| Compound | Symmetry | System | Method | Remark | Result | experimental value |
|---|---|---|---|---|---|---|
| C10H10Br6IN2P | C2/m | - | rVV10 | without LO-TO splitting | top zone-centre optical mode 3127 1/cm | - |
| MnSe (manganese selenide) | P$\bar{3}$m1 | under biaxial strain of +2% in the (0001) plane, other dimensions fixed | r²SCAN+rVV10 | - | average nearest-neighbour interatomic distance 2.547 Å; shortest Mn–neighbor distance in the first coordination shell 2.547 Å; longest Mn–neighbour distance in the first coordination sphere 3.124 Å | - |
| SrYMg$_{4}$Ir$_{2}$ | Amm2 | - | MACE-MPA-0 (machine-learned potential) | - | isotropic shear modulus μ (Hill approximation) 31.28 GPa; Hill Young's modulus E$_{H}$ 79.37 GPa; ν (Hill average) 0.269; longitudinal sound velocity v$_{l}$ (polycrystalline) 4.072 km s⁻¹; S-wave velocity of the polycrystalline material 2.290 km s⁻¹; elastic Debye temperature θ$_{D}$ 267.1 K | - |
| MnIr$_{2}$Al | P4/mmm | - | PBEsol+DMFT | - | maximum long-time d-shell magnetic moment in the paramagnetic phase 3.480 Bohr magnetons; maximum equal-time d-shell moment 3.660 Bohr magnetons | - |
| Co$_{2}$SiGe | P2$_{1}$ | - | r2SCAN | - | E$_{form}$ -0.24 eV/atom | - |
| BiAs$_{7}$O$_{12}$ | P1 | - | DD-RSH-CAM | - | calculated minimum direct band gap 4.407 eV | - |
| In$_{3}$Al$_{2}$PSb$_{4}$ | C2 | - | HSE06 | - | calculated E$_{g}$ 1.10 eV | - |
| Co$_{2}$AgCu | P4mm | - | PBEsol | - | E$_{form}$ 0.20 eV/atom | - |
| SO3 | P-421c | at 4 GPa | r²SCAN+rVV10 | - | calculated minimum direct band gap 6.300 eV | - |
| CrPt$_{2}$In | P4/mmm | -2.4% (001) biaxial strain | WC | - | calculated E$_{g}$ 0.00 eV | - |
| CSe$_{2}$ (carbon diselenide) | R$\bar{3}$c | under an applied pressure of 1 GPa | DD-r²SCANH | - | strong optical absorption onset E$_{onset}$ at 10 μm⁻¹ 4.052 eV; spectral reflectance at 589 nm 16.77 %; real part of the complex refractive index at 589 nm 2.387; imaginary part of the refractive index at 589 nm 0.000; real part of the complex refractive index at 193 nm 0.499; imaginary part of the refractive index at 193 nm 1.383 | - |
| K$_{3}$SF | Pm$\bar{3}$m | - | TM | - | strong optical absorption onset E$_{onset}$ at 10 μm⁻¹ 3.658 eV; spectral reflectance at 589 nm 10.91 %; real part of the complex refractive index at 589 nm 1.986; imaginary part of the refractive index at 589 nm 0.000; real part of the complex refractive index at 193 nm 1.210; imaginary part of the refractive index at 193 nm 1.175 | - |
| Mg2Nb2O7 | C2/m | - | PBEsol | - | lowest optical phonon frequency at Γ (imaginary shown as negative) 31.95 1/cm; strong optical absorption onset E$_{onset}$ at 10 μm⁻¹ 4.024 eV; spectral reflectance at 589 nm 13.29 %; real part of the complex refractive index at 589 nm 2.147; imaginary part of the refractive index at 589 nm 0.000; real part of the complex refractive index at 193 nm 2.456 | - |
| BaOsF6 | R-3m | at 10 GPa | B3LYP | - | net spin moment 0.25 μB per atom | - |
| hexagonal WO3 | P6/mmm | - | SOGGA | - | volume per atom 15.0 A^3/atom | volume 14.99 Å³/atom (diffraction) |
| Fe$_{3}$Pb | P4mm | - | PBEsol | not the ground state; doubtful: it relaxed to a cell whose proportions differ from the given one's by over 8% | net spin moment 0.00 μB per atom | - |
| r-boron nitride | R3m | [1$\bar{1}$00]–[11$\bar{2}$0] shear strain: +3% | GFN1-xTB (tight binding) | - | strain energy 7.789 meV atom⁻¹; shear stress τ 8.999 GPa | - |
| Sc$_{6}$P$_{2}$SbAs$_{3}$ | Cm | - | r2SCAN | - | volume per atom 20.7 A^3/atom | - |
| PdSi$_{2}$ | C2/m | - | PBEsol | - | DOS near E$_{F}$ (about ±0.2 eV) 0.261 states/eV per atom | - |
| Nb2VW3 | P4/mmm | - | MACE-MPA-0 (machine-learned potential) | without LO-TO splitting | top zone-centre optical mode 271 1/cm | - |
| Cs2PdS2 | Cmc21 | -3.6% biaxial strain in the (100) plane, other dimensions held | GW (G0W0 from PBE) | - | calculated E$_{g}$ 2.18 eV | - |
| C$_{4}$H$_{24}$Cl$_{2}$N$_{8}$NiO$_{8}$S$_{4}$ | P$\bar{1}$ | - | rVV10 | - | max. atomic spin moment m$_{s}$ 1.517 Bohr magnetons | - |
| WMo$_{2}$S$_{2}$Te$_{4}$ | P3m1 | uniaxial strain ε = -1% along [11$\bar{2}$0] | LDA | - | calculated E$_{g}$ 0.00 eV | - |
| Ba$_{2}$RuFeSe$_{6}$ | Fm$\bar{3}$m | - | WC | - | net spin moment 0.49 μB per atom | - |
| La$_{6}$Mn$_{2}$InGaS$_{14}$ | P3 | NM calculation | LDA | doubtful: the gap is so narrow that the bands may be crossed or inverted | calculated E$_{g}$ 0.14 eV | - |
| BeCu$_{2}$GeO$_{4}$ | I$\bar{4}$ | - | r2SCAN | - | E$_{form}$ -1.47 eV/atom | - |
| Rh$_{7}$Au | Fm$\bar{3}$m | - | GFN1-xTB (tight binding) | - | B$_{0}$ 183 GPa | - |
| V$_{11}$Fe | Immm | - | r2SCAN | - | calculated E$_{g}$ 0.00 eV | - |
| CaIn2SrCl6 | R3 | - | HSE06 | doubtful | hole effective mass m$_{h}$* harmonically averaged over directions 5.206 m_e | - |
| PdPt5B2 | Immm | - | HSE06 | - | DOS near E$_{F}$ (about ±0.2 eV) 0.357 states/eV per atom | - |
| Nb2C | P-3m1 | - | WC | doubtful | average band velocity magnitude at E$_{F}$ 2.825 10⁵ m/s | - |
| Cd$_{5}$BeSe$_{4}$Te$_{2}$ | P3m1 | - | r2SCAN | without LO-TO splitting | top zone-centre optical mode 523 1/cm | - |